Computed values

| Crystal | Space group | Case | Functional | Remark | Work function [eV] | experiment |
|---|---|---|---|---|---|---|
| MoTa5(10-10) slab | P-3m1, No. 164 | film thickness 15.9 Å | r2SCAN | - | 3.8 | - |
| Al6CuNi2Rh3(001) slab | C2/m, No. 12 | film thickness 12.4 Å | PBEsol | - | 4.8 | - |
| As3CuSn2(010) slab | Cc, No. 9 | film thickness 6.2 Å | r2SCAN | doubtful | 4.8 | - |
| As3BaMn3(10-10) slab | P63/m, No. 176 | film thickness 15.0 Å | PBEsol | doubtful | 3.1 | - |
| AsC2Hf4S(11-20) slab | P-6m2, No. 187 | film thickness 6.7 Å | optB88-vdW | - | 4.0 | - |
| AuLaSn(110) slab | F-43m, No. 216 | film thickness 7.3 Å | LDA | - | 4.0 | - |
| CuGe6Y2(010) slab | Amm2, No. 38 | film thickness 4.0 Å | PBEsol | - | 4.5 | - |
| Ag3Ba2In6(10-10) slab | P-62m, No. 189 | film thickness 14.9 Å | HISS | - | 3.0 | - |
| MnN(110) slab | I4/m, No. 87 | film thickness 15.8 Å | PBEsol | - | 5.4 | - |
| InPt3(100) slab | I4/mmm, No. 139 | film thickness 8.1 Å | PBEsol | - | 5.1 | - |
| Cd2SSe(110) slab | I41/amd, No. 141 | film thickness 5.9 Å | r2SCAN | - | 5.0 | - |
| AgGaPd2 | - | thin (110)-oriented layer, about 8 Å thick, with cadmium in place of the outermost silver | BEEF-vdW | - | 4.6 | - |
| AgGaZn | - | thin (11-20)-oriented layer, about 9 Å thick, with copper in place of the outermost silver | PBEsol | - | 4.4 | - |
| B3Ir(11-20) slab | P-6m2, No. 187 | film thickness 8.7 Å | LDA | - | 5.7 | - |
| VSe2 | Cmce | sheet, 2 layers | rVV10 | - | 5.4 | VSe2 (P-3m1): work function 5 eV (film, 1 layer, 300 K, synchrotron photoemission) |
| Bi2Hg(10-10) slab | P-3m1, No. 164 | film thickness 15.6 Å | r2SCAN+D3(BJ)+SOC | - | 4.1 | - |